Calculations on rhombohedral SnIn2MnO6 in R3, no. 146 (+3% isotropic strain within the (10-10) plane) with TPSS yield a net magnetization of 0.50 μB/atom.

With r2SCAN meta-GGA, we obtain for rhombohedral SnLi2F6 in R3, no. 146 a heat of formation of -2.96 eV/atom.

Calculations on cubic InCo4BaO7 in F-43m, no. 216 with GGA-PBEsol yield a highest spin moment of any atom of 2.429 μB.

With MS1, we obtain for monoclinic PtTaSe4 in P2/m, no. 10 a DOS within ~0.2 eV of EF of 0.525 states/eV per atom.

Calculations on B2 GaCo in Pm-3m, no. 221 (under uniaxial strain of +3.6% in the [001] direction, other dimensions fixed) with r2SCAN meta-GGA yield a mean magnitude of the group velocity on the Fermi surface of 2.779 10⁵ m/s, a ΔE vs. the undeformed cell of 11.43 meV per atom and a σ (uniaxial, tension positive) of 7.842 GPa.

Calculations on rhombohedral CuRhMg2O6 in R3, no. 146 with PET-OMat-S (machine-learned potential) yield a Hill-averaged shear modulus GH of 52.16 GPa, a VRH Young's modulus of 139.9 GPa, a C11 of 237.3 GPa, a C12 of 126.5 GPa, a C13 of 101.0 GPa and a C33 of 197.7 GPa.

With r2SCAN meta-GGA, we obtain for rhombohedral RuRbO3 in R-3m, no. 166 (constrained to the KRuO3 lattice) a DOS within ~0.2 eV of EF of 0.478 states/eV per atom.

With PET-OMat-S (machine-learned potential), we obtain for Nb5CrMn4 in P4/mmm a heat of formation of -0.10 eV/atom.

Calculations on IrPd2AgO6 in R3 with r2SCAN meta-GGA yield a mean atomic volume of 11.8 Å^3/atom.

With GGA-PBEsol, we obtain for hexagonal PbGaPt2Mg4 in P-6m2, no. 187 a reflectivity R(λ = 589 nm) of 58.38 %, a n(589 nm) of 3.010, an extinction coefficient at 589 nm of 3.585 and an extinction coefficient at 193 nm of 2.014.

Calculations on V4NiGaC2 in P-6m2 with GGA-PBEsol yield a DOS within ~0.2 eV of EF of 0.635 states/eV per atom.

With rMS-RPBEl, we obtain for tetragonal SrSnO3 in I4/mcm a calculated band gap Eg of 2.22 eV. As measured, SrSnO3 (Pnma) has a band gap of 3.9 eV (powder, 295 K, UV-Vis-NIR reflectance).